cubic Cs2TlWCl6 [Fm-3m] by r2SCAN+U+rVV10 -> energy offset ΔE to the next same-spin valence band 0.00 eV
K2TeF6 [P42/mnm] by r²SCAN -> effective mass of electrons 6.00 m0
monoclinic PrDyYb2S6 [P2_1/m] by r2SCAN+rVV10 -> density 6.07 g/cm³
trigonal Ba3Sr8Ca [P-31m] by r²SCAN -> stiffness coefficient c11 19.4 GPa, stiffness coefficient c12 10.2 GPa, stiffness coefficient c13 3.0 GPa, stiffness coefficient c33 28.7 GPa, stiffness coefficient c44 5.8 GPa, stiffness coefficient c15 0.4 GPa
orthorhombic SrPtO3 [Pnma] by r²SCAN -> electron density-of-states effective mass 8.0 m0, effective density of states for electrons at room temperature 5.7e+20 cm⁻³, E_CB2 − E_CB1 0.00 eV, mh 2.7 m0, mdh* 2.9 m0, hole effective density of states (Nv) at room temperature 1.2e+20 cm⁻³
KPaI6 [C2/m] by HSE06 -> theoretical Eg 2.5 eV
monoclinic Na3GaCr2S6 [C2/m] by r²SCAN -> dNN(Cr–S) 2.44 Å, dNN(Ga–S) 2.47 Å, dNN(Na–S) 2.81 Å
orthorhombic La2PdSi [Amm2] by r²SCAN -> Vzz(Pd) 14.1 ×10²¹ V/m², (Vxx − Vyy)/Vzz at the Pd site 0.23, magnitude of CQ(Pd) 225 MHz, frequency of the uppermost Pd NQR line 66.9 MHz, Vzz(Si) -1.87 ×10²¹ V/m², (Vxx − Vyy)/Vzz at the Si site 0.75
tetragonal Ba2Pt4SnGe3 [P-4m2] by r²SCAN -> imaginary part of the interband dielectric function at 3 eV 6.1, imaginary part of the interband dielectric function at 5 eV 7.0
monoclinic Ca2Ag6Sn [C2/m] by r²SCAN -> reflectance at 450 nm 64 %, reflectance at 550 nm 70 %, reflectance at 633 nm 70 %, reflectance at 650 nm 70 %
monoclinic Ni5RhTe12 [C2/m] by r2SCAN+rVV10 -> density of states at the Fermi energy 0.46 per eV per atom
Au3GaBi2 [Imm2] by r²SCAN -> CIELAB lightness L* 88, a* 2, CIELAB b* (+ yellow, − blue) 0.00, C* value in CIELAB color space 2
rhombohedral PtIrTe3 [R-3m] by r2SCAN+rVV10 -> DOS at EF with SOC 0.47 per eV per atom
Hf6Si2P [P-62m] by r²SCAN (remark: metallic, and in good metals electrons carry most of the heat) -> Pugh ratio (K/G) 1.63, speed of longitudinal sound waves 4.87 km/s, transverse sound velocity 2.83 km/s, mean sound speed 3.14 km/s, Debye temperature 354 K, theoretical minimum κL 0.84 W/(m K)
Pd2Cu3Zn3 [Pmmm] by r²SCAN -> mean Pd Bader volume 16.5 Å3, mean Cu Bader volume 12.0 Å3, mean Zn Bader volume 11.7 Å3
monoclinic Rb3InSi5O12(OH)2 [Cc] by r²SCAN -> electron m* at 9° relative to [10−1] 0.47 m0, electron m* (∥ b) 0.48 m0, electron m* at 16° relative to [101] 0.50 m0
tetragonal MgHf2Ru5B2 [P4/mbm] by r²SCAN -> ρλ along the worst axis 18.7 ×10⁻¹⁶ Ω m²
tetragonal TiPdCu [I4mm] by r²SCAN -> magnitude of CQ(Pd) 73.5 MHz, frequency of the uppermost Pd NQR line 22.1 MHz, Vzz(Cu) -1.84 ×10²¹ V/m², (Vxx − Vyy)/Vzz at the Cu site 0.00, magnitude of CQ(Cu) 9.81 MHz, frequency of the uppermost Cu NQR line 4.91 MHz
pyrochlore holmium tin oxide by r²SCAN -> stiffness coefficient c11 346 GPa, stiffness coefficient c12 114 GPa, stiffness coefficient c44 98.5 GPa
hexagonal Gd5Pt3 [P6_3/mcm] by r²SCAN -> Gd-5d N(EF) per eV per Gd atom 0.87, Gd-4f N(EF) per eV per Gd atom 0.039, Pt-5d N(EF) per eV per Pt atom 0.19
PdSnSe4 [P2/m] by r2SCAN+rVV10 -> B0 40 GPa
orthorhombic ZnAlON [Pca2_1] by r²SCAN -> Pugh ratio (K/G) 2.15, speed of longitudinal sound waves 7.88 km/s, transverse sound velocity 4.22 km/s, mean sound speed 4.71 km/s, Debye temperature 630 K, theoretical minimum κL 1.8 W/(m K)
LaScO3 [I4/mcm] by r²SCAN -> atomic volume 13 A^3/atom; vs measured: LaScO3 (Pnma): volume 13.31 Å³/atom (diffraction)
Cs3AcF7 [Cm] by r²SCAN -> atomic volume 26 A^3/atom